First-principles data

According to r2SCAN, W2NaCs3O8 (space group Pmn2_1, #31) has an E_form of -2.35 eV per atom. At the a Pourbaix diagram (r2SCAN, with tabulated energies of ions and oxides) level, TbNi2P2 (space group I4/mmm) (pH: 7) shows an aqueous decomposition free energy ΔG_pbx at 0 V and pH 7 of 1.26 eV per atom, a mole fraction of constituent elements other than O and H leached or evolved as gas at 0 V, pH 7 of 20 % and a volume of oxygen-bearing solid decomposition products relative to the original volume at 0 V and pH 7 of 1.0. According to r2SCAN, the (130) surface of Mg5Cu3Sb5 (space group Imm2) has an E_surf of 0.77 J m⁻². According to r2SCAN+rVV10, the (111) surface of Li2BaI4 (space group Pnma) (remark: perhaps lowered by a distortion) has an E_surf of 0.28 J m⁻². According to HSE06, BaLi2GeSe4 (space group I-42m, #121) has a theoretical lowest direct bandgap of 2.27 eV. In the lab, BaLi2GeSe4 (I-42m) shows a band gap of 2.4 eV (powder). At the r2SCAN+D4 level, CdGe2I6 (space group P-31m, #162) shows a total magnetic moment per atom of 0.00 μB per atom. At the r2SCAN+D4 level, cadmium chloride (space group Pnnm, #58) shows a minimum VB1–VB2 splitting over states near the VBM of 0.00 eV, a lowest hole effective mass in any crystal direction of 0.93 mₑ, a highest hole effective mass in any crystal direction of 2.99 mₑ and an energy separation to the next band at the valence band maximum of 0.00 eV. According to r2SCAN, NbRbB2O6 (space group Cm, #8) has a total magnetic moment per atom of 0.00 μB per atom. At the r2SCAN+rVV10 level, the (110) surface of PbTi2O6 (space group P42/mnm) shows an E_vac − E_VBM (semilocal DFT) of 7.48 eV and a χ (semilocal DFT) of 6.06 eV. At the r2SCAN+rVV10 level, LaIn2 (space group Imma) shows a total magnetic moment per atom of 0.12 μB per atom. According to r2SCAN, Ba2CdAs2 (space group Ibam) has a theoretical bandgap energy of 1.00 eV. At the spin-polarised PBEsol level, Ir/Co3/Ru2 at −1% strain shows a work function of 5.10 eV and an ideal work of separation of the cap layer of 5.28 J m⁻².